Calculated properties

Cs$_{4}$SrBi$_{2}$ (#132)
functional: r²SCAN+rVV10
mean atomic volume: 49 Å3/atom

LiMnSiO$_{4}$ (#74)
functional: r2SCAN
mean atomic volume: 9 Å3/atom

NaRuAs (#14)
functional: r2SCAN
mean atomic volume: 19 Å3/atom

Ba$_{2}$Cd$_{3}$Al (#194)
functional: r²SCAN+rVV10
mean atomic volume: 28 Å3/atom

Ba2CuAuAs2 (P-3m1)
functional: HSE06
mean atomic volume: 27 Å3/atom

gadolinium(III) nitride (GdN) (#225)
functional: PBE
mean atomic volume: 15 Å3/atom
experiment: volume = 15.62 Å³/atom (diffraction)

Mg$_{3}$Ta$_{6}$O$_{11}$ (#164), no spin
functional: r2SCAN
mean atomic volume: 11 Å3/atom

LuYCl$_{6}$ (#225)
functional: r²SCAN0
mean atomic volume: 35 Å3/atom

NaCu$_{2}$Ti$_{2}$Te$_{4}$ (#160), no spin
functional: r2SCAN
mean atomic volume: 23 Å3/atom

Cs$_{2}$AgScCl$_{6}$ (#225)
functional: r²SCAN+rVV10
mean atomic volume: 28 Å3/atom

TiVO$_{4}$ (#65)
functional: r2SCAN
mean atomic volume: 10 Å3/atom

TiRuTe (#216)
functional: r2SCAN
mean atomic volume: 19 Å3/atom

perovskite NaVF$_{3}$
functional: r²SCAN+rVV10
mean atomic volume: 12 Å3/atom

InAlS2 (Fdd2)
functional: PBE
mean atomic volume: 26 Å3/atom

LiMnCrF6 (Immm)
functional: PBE
mean atomic volume: 15 Å3/atom

Am2O2(CN2) (P-3m1)
functional: r2SCAN
mean atomic volume: 15 Å3/atom

CaSnN2 (calcium tin nitride) (#33)
functional: r2SCAN
mean atomic volume: 16 Å3/atom

KSc$_{2}$InTe$_{4}$ (#12)
functional: HSEsol
mean atomic volume: 31 Å3/atom

CuFeF6 (P2/c)
functional: PBE
mean atomic volume: 13 Å3/atom

K$_{2}$NaTaSe$_{6}$ (#111)
functional: r2SCAN
mean atomic volume: 31 Å3/atom

ZrTiCo$_{2}$ (#225)
functional: r2SCAN
mean atomic volume: 15 Å3/atom

TiHg (#129)
functional: r2SCAN
mean atomic volume: 19 Å3/atom
experiment: TiHg (P4/mmm): volume = 18.29 Å³/atom (diffraction)

MgBe$_{4}$CdAs$_{4}$ (#166)
functional: HSE06
mean atomic volume: 18 Å3/atom

Mn$_{3}$Co$_{2}$RuAs$_{3}$ (#38)
functional: r2SCAN
mean atomic volume: 14 Å3/atom